Simulation summary

When Pb3Mg3Se2Te4 in P3m1 is calculated with WC, the computed minimum vertical band gap is 0.899 eV. We ran mBEEF on NbOBr2I in C2 (remark: doubtful: it includes the strain energy of another functional's geometry) and found that its heat of formation is -1.48 eV/atom. We ran SevenNet-0 (machine-learned potential) on Ag7Zn in Fm-3m and found that its incompressibility is 87 GPa. When Ba4Zr3O10 in I4/mmm (at 4 GPa) is calculated with DFT-r2SCAN (remark: doubtful), the mh* (harmonic average over directions) is 1.581 m0. We ran DFT-PBEsol on BaCa5O6 in C2/m (remark: doubtful) and found that its electron effective mass m* is 0.54 m0. When Li5PO in P4/mmm is calculated with PET-OMat-S (machine-learned potential), the volume is 11.2 Å^3/atom. We ran DFT-PBEsol on CsKTeSe in P3m1 and found that its volume is 41.9 Å^3/atom. We ran SevenNet-l3i5+D3(BJ) (machine-learned potential) on AgScSe2 in P3m1 and found that its heat of formation is -1.06 eV/atom. When HgNaPS4 in I-4 is calculated with BEEF-vdW, the mh* (harmonic average over directions) is 1.534 m0. Experiment gives TaS2 (P63/mmc) a volume of 19.18 Å³/atom (diffraction). When tantalum(IV) sulfide (TaS2) in Fmm2 is calculated with r2SCAN+D3(BJ), the volume is 19.7 Å^3/atom. When Tl2LaNaI6 in R3 is calculated with DFT-HSE06, the heat of formation is -1.34 eV/atom. When Mg4TeSeS10 in P-1 (at 2 GPa) is calculated with PET-MAD-S 1.6 (machine-learned potential), the volume is 20.6 Å^3/atom.